Calculated properties

ordered ZnSe0.5S0.5 (space group Cm, No. 8); PBEsol; cell volume per atom 21 Å³/atom
wurtzite AlP (space group P63mc); MACE-MPA-0 (machine-learned potential); cell volume per atom 21 Å³/atom
zinc-blende Si0.5Ge0.5; rSCAN; cell volume per atom 21 Å³/atom
AlGa2BP4 (space group P-42m, No. 111); PBEsol; cell volume per atom 18 Å³/atom
monoclinic zirconia; vdW-DF-cx; cell volume per atom 12 Å³/atom; vs experiment: volume = 11.88 Å³/atom (diffraction)
rock-salt yttrium nitride (space group Fm-3m, No. 225); r2SCAN+rVV10; cell volume per atom 15 Å³/atom; vs experiment: volume = 14.65 Å³/atom (diffraction)
ordered Ge0.9Sn0.1 (space group Cm, No. 8); PET-OMat-S (machine-learned potential); cell volume per atom 25 Å³/atom
ordered Si0.25Ge0.75 (space group Cmcm, No. 63); GFN1-xTB (tight binding); cell volume per atom 24 Å³/atom
Sn4SiGe3O16 (space group Imm2); r2SCAN+rVV10; cell volume per atom 10 Å³/atom
In2AlGaSe2Te2 (space group Pm); PET-OMat-S+D3(BJ) (machine-learned potential); cell volume per atom 30 Å³/atom
zinc-blende aluminum antimonide; LDA; cell volume per atom 28 Å³/atom; vs experiment: volume = 28.86 Å³/atom (diffraction)
rhombohedral lanthanum aluminate (space group R-3c, No. 167); MACE-MPA-0+D3(BJ) (machine-learned potential); cell volume per atom 11 Å³/atom; vs experiment: volume = 10.85 Å³/atom (diffraction)